Relaxed structures from a DFT study of Gd on W's site in WS2 (P63/mmc)

They can include metastable forms and reference structures, such as a clean host or a free molecule. Learned potentials proposed many of the starting structures, and made any amorphous part.

A periodic cell (GdS36W17, net moment 1 μB), relaxed in HSE06:
54
Lattice="9.5115 0 0 4.7557 8.2372 0 0 0 12.4942" pbc="T T T"
S 1.784 0.803 1.518
S 7.77 0.819 1.517
S 4.776 0.899 1.546
S 9.519 3.865 1.52
S 7.968 6.414 1.533
S 11.088 6.422 1.543
S 3.163 3.65 1.595
S 6.359 3.663 1.59
S 4.77 6.432 1.596
W 3.257 1.78 3.12
W 6.287 1.8 3.12
Gd 9.528 1.817 3.135
W 4.758 4.579 3.119
W 7.924 4.657 3.12
W 11.088 4.663 3.119
W 6.445 7.254 3.119
W 9.52 7.32 3.119
W 12.614 7.284 3.119
S 3.164 3.65 4.644
S 6.358 3.663 4.649
S 4.771 6.431 4.642
S 1.794 0.797 4.73
S 7.76 0.812 4.732
S 4.777 0.897 4.693
S 9.52 3.876 4.728
S 7.969 6.414 4.705
S 11.088 6.422 4.694
S 3.172 1.831 7.82
S 6.34 1.831 7.82
S 9.512 1.831 7.818
S 4.755 4.576 7.819
S 7.925 4.576 7.82
S 11.097 4.577 7.819
S 6.341 7.322 7.822
S 9.512 7.324 7.82
S 12.682 7.322 7.819
W 1.59 0.921 9.368
W 4.761 0.921 9.368
W 7.931 0.921 9.367
W 3.175 3.666 9.368
W 6.345 3.666 9.368
W 9.516 3.666 9.366
W 4.76 6.411 9.367
W 7.931 6.412 9.367
W 11.102 6.412 9.367
S 3.17 1.832 10.916
S 6.341 1.831 10.916
S 9.511 1.832 10.916
S 4.755 4.577 10.916
S 7.926 4.577 10.913
S 11.096 4.578 10.914
S 6.34 7.322 10.914
S 9.513 7.323 10.915
S 12.681 7.323 10.915

A periodic cell (GdS36W17, charge -1), relaxed in HSE06:
54
Lattice="9.5115 0 0 4.7557 8.2372 0 0 0 12.4942" pbc="T T T"
S 1.763 0.814 1.518
S 7.741 0.811 1.509
S 9.511 3.865 1.523
S 4.751 0.908 1.562
S 3.175 3.667 1.585
S 6.357 3.663 1.59
S 4.761 6.427 1.591
S 7.951 6.42 1.55
S 11.081 6.41 1.56
W 3.214 1.809 3.119
W 6.276 1.803 3.119
Gd 9.496 1.815 3.116
W 4.76 4.58 3.119
W 11.098 4.628 3.119
W 7.927 4.654 3.119
W 6.41 7.281 3.118
W 9.507 7.32 3.12
W 12.62 7.277 3.119
S 6.357 3.662 4.648
S 4.763 6.427 4.646
S 1.76 0.814 4.716
S 7.745 0.811 4.727
S 4.751 0.907 4.677
S 3.176 3.667 4.653
S 9.511 3.861 4.714
S 7.95 6.42 4.688
S 11.082 6.409 4.679
S 3.171 1.831 7.82
S 6.341 1.831 7.82
S 9.512 1.831 7.819
S 4.756 4.577 7.819
S 7.926 4.576 7.82
S 11.097 4.576 7.819
S 6.342 7.322 7.821
S 9.513 7.323 7.82
S 12.682 7.322 7.82
W 1.59 0.92 9.369
W 4.76 0.921 9.369
W 7.931 0.92 9.369
W 3.175 3.666 9.368
W 6.345 3.666 9.369
W 9.516 3.666 9.368
W 4.76 6.411 9.368
W 7.931 6.411 9.368
W 11.102 6.411 9.368
S 3.171 1.831 10.918
S 6.341 1.831 10.918
S 9.512 1.831 10.918
S 4.756 4.577 10.918
S 7.927 4.577 10.916
S 11.097 4.577 10.917
S 6.341 7.322 10.917
S 9.513 7.323 10.917
S 12.682 7.322 10.917

A periodic cell (GdS36W17, charge -2, net moment 1 μB), relaxed in HSE06:
54
Lattice="9.5115 0 0 4.7557 8.2372 0 0 0 12.4942" pbc="T T T"
S 1.749 0.826 1.503
S 7.756 0.821 1.496
S 9.514 3.848 1.506
S 4.754 0.907 1.553
S 3.173 3.665 1.587
S 6.354 3.664 1.587
S 4.761 6.423 1.589
S 7.945 6.418 1.557
S 11.084 6.413 1.554
W 3.215 1.805 3.119
W 6.281 1.807 3.119
Gd 9.496 1.817 3.117
W 4.759 4.581 3.119
W 7.929 4.637 3.119
W 11.094 4.628 3.119
W 6.396 7.291 3.119
W 9.51 7.321 3.119
W 12.628 7.282 3.119
S 6.354 3.663 4.65
S 4.762 6.422 4.65
S 1.748 0.826 4.733
S 7.759 0.82 4.74
S 4.755 0.906 4.686
S 3.174 3.665 4.651
S 9.514 3.845 4.732
S 7.945 6.418 4.681
S 11.085 6.412 4.685
S 3.172 1.831 7.817
S 6.341 1.831 7.817
S 9.512 1.831 7.816
S 4.756 4.577 7.816
S 7.926 4.576 7.818
S 11.097 4.577 7.816
S 6.341 7.323 7.818
S 9.512 7.323 7.818
S 12.682 7.324 7.816
W 1.59 0.92 9.369
W 4.76 0.921 9.369
W 7.931 0.92 9.369
W 3.176 3.665 9.368
W 6.344 3.665 9.369
W 9.516 3.666 9.368
W 4.76 6.41 9.368
W 7.93 6.411 9.368
W 11.102 6.41 9.368
S 3.171 1.831 10.921
S 6.342 1.83 10.921
S 9.512 1.831 10.921
S 4.756 4.577 10.921
S 7.926 4.576 10.919
S 11.098 4.577 10.919
S 6.341 7.322 10.92
S 9.513 7.322 10.919
S 12.682 7.323 10.92

A periodic cell (GdS36W17, charge -3), relaxed in HSE06:
54
Lattice="9.5115 0 0 4.7557 8.2372 0 0 0 12.4942" pbc="T T T"
S 1.748 0.831 1.484
S 7.766 0.827 1.479
S 4.759 0.907 1.548
S 9.517 3.845 1.484
S 3.171 3.663 1.588
S 6.347 3.665 1.585
S 4.76 6.415 1.587
S 7.937 6.415 1.569
S 11.089 6.418 1.553
W 3.22 1.804 3.12
W 6.283 1.811 3.118
Gd 9.501 1.821 3.118
W 4.757 4.579 3.119
W 7.924 4.619 3.118
W 11.096 4.63 3.119
W 6.377 7.297 3.12
W 9.512 7.324 3.119
W 12.636 7.284 3.12
S 3.171 3.664 4.65
S 4.76 0.907 4.69
S 6.348 3.665 4.651
S 4.76 6.415 4.653
S 7.937 6.414 4.669
S 11.09 6.416 4.686
S 1.747 0.831 4.755
S 7.767 0.826 4.758
S 9.517 3.843 4.752
S 3.172 1.831 7.817
S 6.341 1.831 7.817
S 9.512 1.832 7.815
S 4.756 4.578 7.815
S 7.925 4.576 7.818
S 11.098 4.577 7.817
S 6.34 7.322 7.818
S 9.511 7.323 7.818
S 12.683 7.324 7.816
W 1.59 0.92 9.368
W 4.76 0.92 9.369
W 7.931 0.92 9.368
W 3.176 3.666 9.368
W 6.344 3.665 9.368
W 9.516 3.665 9.368
W 4.759 6.41 9.368
W 7.929 6.41 9.368
W 11.102 6.411 9.368
S 3.171 1.831 10.92
S 6.343 1.83 10.92
S 9.512 1.831 10.922
S 4.757 4.576 10.922
S 7.925 4.575 10.918
S 11.098 4.577 10.919
S 6.34 7.322 10.919
S 9.512 7.321 10.919
S 12.683 7.322 10.919

A periodic cell (GdS36W17, charge -1, net moment 2 μB), relaxed in HSE06:
54
Lattice="9.5115 0 0 4.7557 8.2372 0 0 0 12.4942" pbc="T T T"
S 1.77 0.812 1.499
S 7.761 0.823 1.504
S 4.768 0.895 1.537
S 9.513 3.879 1.501
S 7.944 6.423 1.541
S 11.085 6.434 1.54
S 3.142 3.647 1.601
S 6.351 3.661 1.593
S 4.758 6.412 1.589
W 3.25 1.764 3.12
W 6.277 1.795 3.12
Gd 9.517 1.832 3.119
W 4.747 4.568 3.12
W 7.911 4.664 3.12
W 11.079 4.68 3.119
W 6.397 7.265 3.119
W 9.511 7.324 3.12
W 12.629 7.283 3.12
S 3.142 3.647 4.638
S 6.351 3.66 4.646
S 1.769 0.812 4.739
S 7.763 0.822 4.734
S 4.769 0.893 4.703
S 9.513 3.877 4.738
S 4.758 6.411 4.65
S 7.944 6.423 4.698
S 11.085 6.433 4.699
S 3.171 1.831 7.82
S 6.341 1.831 7.82
S 9.512 1.831 7.817
S 4.755 4.576 7.818
S 7.925 4.576 7.82
S 11.097 4.577 7.819
S 6.34 7.322 7.821
S 9.511 7.323 7.82
S 12.682 7.322 7.819
W 1.589 0.92 9.368
W 4.76 0.92 9.368
W 7.931 0.92 9.368
W 3.175 3.665 9.368
W 6.344 3.665 9.368
W 9.516 3.665 9.367
W 4.759 6.41 9.367
W 7.93 6.411 9.368
W 11.102 6.411 9.367
S 3.171 1.831 10.916
S 6.341 1.831 10.917
S 9.512 1.831 10.918
S 4.755 4.576 10.918
S 7.925 4.576 10.915
S 11.098 4.577 10.915
S 6.34 7.321 10.915
S 9.512 7.322 10.915
S 12.683 7.322 10.916

A periodic cell (GdS36W17, net moment 3 μB), relaxed in HSE06:
54
Lattice="9.5115 0 0 4.7557 8.2372 0 0 0 12.4942" pbc="T T T"
S 1.765 0.815 1.497
S 7.756 0.819 1.499
S 4.761 0.895 1.537
S 9.514 3.871 1.498
S 7.95 6.422 1.546
S 11.078 6.425 1.537
S 3.157 3.654 1.595
S 6.356 3.656 1.594
S 4.757 6.425 1.593
W 3.243 1.78 3.12
W 6.261 1.784 3.122
Gd 9.509 1.828 3.119
W 4.753 4.575 3.12
W 7.926 4.661 3.121
W 11.09 4.664 3.119
W 6.414 7.279 3.118
W 9.514 7.325 3.12
W 12.602 7.276 3.118
S 3.156 3.656 4.645
S 6.356 3.656 4.647
S 4.757 6.425 4.645
S 1.765 0.816 4.741
S 7.756 0.819 4.739
S 4.76 0.894 4.704
S 9.513 3.87 4.741
S 7.949 6.423 4.693
S 11.08 6.425 4.701
S 3.172 1.831 7.822
S 6.34 1.83 7.821
S 9.512 1.83 7.818
S 4.756 4.576 7.819
S 7.925 4.576 7.821
S 11.097 4.575 7.82
S 6.341 7.321 7.822
S 9.511 7.323 7.821
S 12.683 7.322 7.82
W 1.59 0.92 9.368
W 4.761 0.92 9.369
W 7.932 0.92 9.368
W 3.176 3.666 9.368
W 6.345 3.666 9.368
W 9.516 3.665 9.367
W 4.76 6.41 9.368
W 7.93 6.411 9.368
W 11.102 6.411 9.367
S 3.17 1.832 10.916
S 6.342 1.831 10.915
S 9.511 1.831 10.917
S 4.755 4.577 10.917
S 7.925 4.577 10.914
S 11.098 4.577 10.914
S 6.34 7.322 10.915
S 9.512 7.321 10.914
S 12.682 7.322 10.914

A periodic cell (GdS36W17, charge +1, net moment 2 μB), relaxed in DD-RSH-CAM:
54
Lattice="9.5115 0 0 4.7557 8.2372 0 0 0 12.4942" pbc="T T T"
S 1.776 0.803 1.506
S 7.745 0.81 1.506
S 4.762 0.896 1.539
S 9.51 3.887 1.51
S 7.957 6.423 1.534
S 11.078 6.423 1.537
S 3.155 3.652 1.594
S 6.36 3.655 1.593
S 4.76 6.426 1.589
W 3.243 1.777 3.12
W 6.264 1.786 3.124
Gd 9.509 1.828 3.119
W 4.756 4.576 3.119
W 7.918 4.677 3.122
W 11.086 4.668 3.12
W 6.421 7.264 3.116
W 9.511 7.324 3.12
W 12.606 7.276 3.114
S 3.153 3.656 4.646
S 6.359 3.658 4.649
S 4.758 6.428 4.647
S 1.777 0.805 4.73
S 7.744 0.813 4.732
S 4.758 0.896 4.703
S 9.508 3.886 4.731
S 7.953 6.429 4.705
S 11.081 6.426 4.7
S 3.172 1.828 7.822
S 6.34 1.828 7.822
S 9.512 1.828 7.819
S 4.756 4.574 7.82
S 7.926 4.575 7.821
S 11.096 4.574 7.819
S 6.341 7.32 7.822
S 9.511 7.322 7.821
S 12.682 7.321 7.82
W 1.591 0.92 9.369
W 4.761 0.92 9.37
W 7.932 0.92 9.368
W 3.175 3.666 9.368
W 6.346 3.666 9.368
W 9.517 3.666 9.367
W 4.761 6.412 9.368
W 7.931 6.411 9.368
W 11.102 6.412 9.366
S 3.168 1.831 10.916
S 6.341 1.831 10.916
S 9.51 1.832 10.917
S 4.754 4.577 10.915
S 7.925 4.577 10.913
S 11.095 4.578 10.913
S 6.34 7.322 10.915
S 9.511 7.321 10.915
S 12.679 7.322 10.914

A periodic cell (GdS36W17, net moment 1 μB), relaxed in DD-RSH-CAM:
54
Lattice="9.5115 0 0 4.7557 8.2372 0 0 0 12.4942" pbc="T T T"
S 1.789 0.8 1.512
S 7.767 0.818 1.512
S 4.777 0.9 1.544
S 9.52 3.871 1.516
S 7.968 6.414 1.531
S 11.089 6.423 1.542
S 3.163 3.65 1.592
S 6.359 3.663 1.587
S 4.771 6.431 1.593
W 3.256 1.778 3.12
W 6.289 1.801 3.12
Gd 9.528 1.818 3.135
W 4.757 4.579 3.119
W 7.923 4.657 3.12
W 11.088 4.664 3.119
W 6.444 7.254 3.119
W 9.518 7.32 3.119
W 12.618 7.285 3.12
S 3.163 3.65 4.647
S 4.772 6.431 4.646
S 1.798 0.795 4.735
S 7.757 0.811 4.737
S 4.778 0.898 4.694
S 6.358 3.664 4.652
S 9.52 3.883 4.733
S 7.969 6.415 4.707
S 11.089 6.423 4.695
S 3.171 1.83 7.818
S 6.34 1.831 7.818
S 9.511 1.83 7.816
S 4.754 4.576 7.817
S 7.925 4.576 7.818
S 11.097 4.576 7.817
S 6.341 7.322 7.82
S 9.512 7.323 7.818
S 12.681 7.322 7.817
W 1.59 0.921 9.368
W 4.76 0.921 9.368
W 7.931 0.92 9.367
W 3.175 3.666 9.368
W 6.344 3.666 9.368
W 9.516 3.666 9.366
W 4.76 6.411 9.367
W 7.931 6.412 9.367
W 11.101 6.412 9.367
S 3.17 1.831 10.918
S 6.34 1.831 10.918
S 9.511 1.832 10.919
S 4.754 4.577 10.918
S 7.926 4.577 10.915
S 11.095 4.578 10.916
S 6.34 7.322 10.916
S 9.512 7.323 10.917
S 12.681 7.322 10.917

A periodic cell (GdS36W17, charge -1), relaxed in DD-RSH-CAM:
54
Lattice="9.5115 0 0 4.7557 8.2372 0 0 0 12.4942" pbc="T T T"
S 1.767 0.812 1.513
S 7.738 0.809 1.502
S 9.512 3.87 1.518
S 7.951 6.421 1.549
S 4.751 0.908 1.56
S 3.176 3.667 1.583
S 6.358 3.663 1.587
S 4.762 6.428 1.588
S 11.082 6.411 1.558
W 3.214 1.808 3.119
W 6.277 1.804 3.119
Gd 9.495 1.814 3.116
W 4.761 4.581 3.119
W 11.097 4.629 3.119
W 7.927 4.654 3.119
W 6.41 7.282 3.118
W 9.507 7.32 3.12
W 12.621 7.278 3.119
S 4.763 6.427 4.649
S 1.765 0.812 4.722
S 7.741 0.809 4.734
S 4.752 0.907 4.679
S 3.177 3.667 4.655
S 6.357 3.662 4.651
S 9.512 3.866 4.72
S 7.95 6.42 4.69
S 11.083 6.41 4.681
S 3.171 1.83 7.818
S 6.34 1.831 7.818
S 9.512 1.83 7.816
S 4.756 4.576 7.817
S 7.925 4.576 7.818
S 11.097 4.576 7.817
S 6.341 7.322 7.819
S 9.512 7.323 7.817
S 12.681 7.322 7.817
W 1.59 0.92 9.369
W 4.76 0.92 9.369
W 7.931 0.92 9.369
W 3.175 3.666 9.368
W 6.345 3.666 9.369
W 9.516 3.666 9.368
W 4.76 6.411 9.368
W 7.931 6.411 9.368
W 11.101 6.411 9.368
S 3.171 1.831 10.92
S 6.34 1.831 10.92
S 9.511 1.831 10.921
S 4.755 4.576 10.921
S 7.926 4.577 10.918
S 11.097 4.577 10.919
S 6.34 7.322 10.919
S 9.512 7.323 10.92
S 12.681 7.322 10.919

A periodic cell (GdS36W17, charge -2, net moment 1 μB), relaxed in DD-RSH-CAM:
54
Lattice="9.5115 0 0 4.7557 8.2372 0 0 0 12.4942" pbc="T T T"
S 1.759 0.82 1.496
S 7.748 0.816 1.49
S 9.514 3.86 1.499
S 4.754 0.908 1.553
S 3.175 3.667 1.585
S 6.354 3.664 1.586
S 4.761 6.423 1.587
S 7.945 6.418 1.556
S 11.085 6.413 1.554
W 3.217 1.808 3.119
W 6.278 1.806 3.119
Gd 9.499 1.818 3.118
W 4.761 4.581 3.119
W 7.926 4.64 3.119
W 11.098 4.628 3.119
W 6.398 7.288 3.119
W 9.509 7.321 3.119
W 12.626 7.28 3.119
S 1.759 0.82 4.741
S 7.75 0.815 4.748
S 4.754 0.907 4.686
S 3.175 3.666 4.654
S 6.354 3.663 4.652
S 9.514 3.858 4.739
S 4.762 6.423 4.652
S 7.945 6.418 4.683
S 11.086 6.412 4.685
S 3.171 1.831 7.816
S 6.34 1.831 7.816
S 9.511 1.831 7.814
S 4.756 4.577 7.814
S 7.925 4.576 7.817
S 11.097 4.576 7.816
S 6.34 7.322 7.817
S 9.511 7.323 7.816
S 12.682 7.322 7.816
W 1.59 0.92 9.368
W 4.76 0.92 9.368
W 7.931 0.92 9.368
W 3.176 3.666 9.368
W 6.344 3.665 9.368
W 9.516 3.665 9.368
W 4.76 6.41 9.368
W 7.93 6.411 9.368
W 11.102 6.411 9.368
S 3.171 1.831 10.921
S 6.341 1.83 10.921
S 9.511 1.831 10.922
S 4.756 4.576 10.922
S 7.925 4.576 10.919
S 11.098 4.577 10.92
S 6.34 7.321 10.92
S 9.512 7.322 10.92
S 12.682 7.321 10.92

A periodic cell (GdS36W17, charge -3), relaxed in DD-RSH-CAM:
54
Lattice="9.5115 0 0 4.7557 8.2372 0 0 0 12.4942" pbc="T T T"
S 1.752 0.83 1.479
S 7.762 0.825 1.474
S 4.76 0.907 1.545
S 9.518 3.85 1.479
S 11.089 6.419 1.55
S 3.17 3.663 1.587
S 6.349 3.664 1.584
S 4.761 6.417 1.587
S 7.937 6.416 1.567
W 3.221 1.801 3.12
W 6.282 1.808 3.118
Gd 9.501 1.821 3.118
W 4.758 4.579 3.119
W 7.926 4.621 3.118
W 11.094 4.632 3.118
W 6.38 7.298 3.12
W 9.512 7.324 3.119
W 12.634 7.284 3.12
S 4.761 0.906 4.693
S 3.17 3.663 4.651
S 6.35 3.665 4.652
S 4.76 6.416 4.654
S 7.938 6.414 4.672
S 11.089 6.417 4.689
S 1.751 0.829 4.76
S 7.764 0.824 4.764
S 9.518 3.848 4.757
S 3.172 1.831 7.815
S 6.341 1.831 7.815
S 9.512 1.831 7.812
S 4.756 4.577 7.811
S 7.925 4.576 7.816
S 11.097 4.577 7.814
S 6.339 7.322 7.816
S 9.511 7.323 7.815
S 12.682 7.324 7.814
W 1.59 0.92 9.368
W 4.76 0.92 9.369
W 7.931 0.92 9.368
W 3.176 3.666 9.368
W 6.343 3.665 9.368
W 9.516 3.665 9.369
W 4.759 6.409 9.368
W 7.929 6.41 9.368
W 11.102 6.411 9.368
S 3.171 1.831 10.922
S 6.343 1.83 10.923
S 9.512 1.83 10.924
S 4.756 4.576 10.925
S 7.925 4.575 10.921
S 11.098 4.577 10.921
S 6.34 7.321 10.921
S 9.512 7.321 10.922
S 12.683 7.322 10.921

A periodic cell (GdS36W17, charge -1, net moment 2 μB), relaxed in DD-RSH-CAM:
54
Lattice="9.5115 0 0 4.7557 8.2372 0 0 0 12.4942" pbc="T T T"
S 1.775 0.81 1.494
S 7.758 0.821 1.498
S 4.769 0.895 1.535
S 9.513 3.884 1.496
S 7.944 6.423 1.539
S 11.085 6.435 1.538
S 3.142 3.648 1.598
S 6.351 3.661 1.59
S 4.758 6.413 1.587
W 3.249 1.764 3.12
W 6.278 1.795 3.12
Gd 9.518 1.833 3.119
W 4.746 4.568 3.12
W 7.912 4.663 3.12
W 11.079 4.68 3.119
W 6.399 7.266 3.119
W 9.511 7.323 3.12
W 12.628 7.284 3.12
S 3.143 3.647 4.641
S 6.351 3.661 4.649
S 1.774 0.81 4.744
S 7.76 0.821 4.74
S 4.769 0.894 4.705
S 9.513 3.882 4.744
S 4.759 6.413 4.652
S 7.944 6.422 4.7
S 11.086 6.434 4.702
S 3.171 1.831 7.818
S 6.34 1.831 7.818
S 9.511 1.83 7.815
S 4.755 4.576 7.815
S 7.924 4.576 7.818
S 11.097 4.576 7.817
S 6.34 7.321 7.819
S 9.511 7.323 7.818
S 12.682 7.322 7.817
W 1.589 0.92 9.368
W 4.76 0.92 9.368
W 7.931 0.92 9.368
W 3.175 3.665 9.368
W 6.343 3.665 9.368
W 9.516 3.665 9.367
W 4.759 6.409 9.367
W 7.93 6.411 9.368
W 11.102 6.411 9.367
S 3.17 1.831 10.918
S 6.341 1.831 10.919
S 9.511 1.831 10.921
S 4.755 4.575 10.921
S 7.925 4.576 10.917
S 11.097 4.576 10.918
S 6.339 7.321 10.918
S 9.512 7.321 10.918
S 12.682 7.321 10.918

A periodic cell (GdS36W17, net moment 3 μB), relaxed in DD-RSH-CAM:
54
Lattice="9.5115 0 0 4.7557 8.2372 0 0 0 12.4942" pbc="T T T"
S 1.77 0.813 1.492
S 7.752 0.816 1.493
S 4.762 0.896 1.534
S 9.514 3.877 1.492
S 7.951 6.422 1.544
S 11.079 6.425 1.535
S 3.157 3.655 1.592
S 6.356 3.656 1.591
S 4.758 6.425 1.59
W 3.243 1.78 3.12
W 6.262 1.785 3.122
Gd 9.51 1.829 3.119
W 4.754 4.575 3.12
W 7.926 4.66 3.121
W 11.09 4.664 3.119
W 6.413 7.279 3.118
W 9.514 7.325 3.12
W 12.603 7.276 3.117
S 3.156 3.656 4.648
S 6.357 3.657 4.65
S 4.757 6.425 4.648
S 1.77 0.813 4.747
S 7.752 0.817 4.745
S 4.761 0.894 4.707
S 9.514 3.875 4.747
S 7.949 6.424 4.695
S 11.081 6.426 4.704
S 3.172 1.83 7.82
S 6.34 1.83 7.819
S 9.512 1.83 7.816
S 4.756 4.575 7.816
S 7.925 4.576 7.819
S 11.097 4.575 7.818
S 6.34 7.321 7.82
S 9.51 7.322 7.819
S 12.683 7.322 7.818
W 1.59 0.92 9.368
W 4.76 0.92 9.369
W 7.932 0.92 9.368
W 3.176 3.666 9.368
W 6.344 3.666 9.368
W 9.516 3.665 9.367
W 4.76 6.41 9.368
W 7.93 6.411 9.368
W 11.102 6.411 9.366
S 3.17 1.831 10.918
S 6.342 1.831 10.917
S 9.511 1.831 10.919
S 4.755 4.577 10.919
S 7.925 4.576 10.916
S 11.097 4.577 10.916
S 6.34 7.321 10.917
S 9.511 7.321 10.916
S 12.681 7.321 10.916
